Simulation summary

tetragonal urea (CH4N2O) (under 2 GPa) was studied in rVV10, where its average volume per atom equals 8.2 Å³ per atom. In experiments on CH4N2O (P-421m) at ambient pressure, the volume is 9.12 Å³/atom (100 K, diffraction).
Within PBEsol, Mn5CuGe2 (Amm2) (ε_[010] = -2%, uniaxial) is found to have an average volume per atom of 11.6 Å³ per atom.
C14H10N4O4 (P-1) (under 0.5 GPa) was studied in HSE06+D3, where its average volume per atom equals 10.1 Å³ per atom. Experimentally, C14H10N4O4 (P-1) at ambient pressure has a volume of 10.53 Å³/atom (298 K, diffraction).
Within HISS+SOC, La2Cu2AlInGa4 (Pmm2) is found to have an average volume per atom of 19.9 Å³ per atom.
Within PET-OMat-S (machine-learned potential), Ni2BC (Pm) is found to have an average volume per atom of 8.1 Å³ per atom.
Within r²SCAN, WPd7 (Fm-3m) is found to have an average volume per atom of 14.9 Å³ per atom.
Within r²SCAN, Ti3Ni2Al (P4/mmm) is found to have an average volume per atom of 14.3 Å³ per atom.
CaTe (calcium telluride) (Pm-3m) (under 0.5 GPa) was studied in SCAN, where its average volume per atom equals 29.6 Å³ per atom. Measurements on CaTe (Fm-3m) at ambient pressure find a volume of 31.93 Å³/atom (diffraction).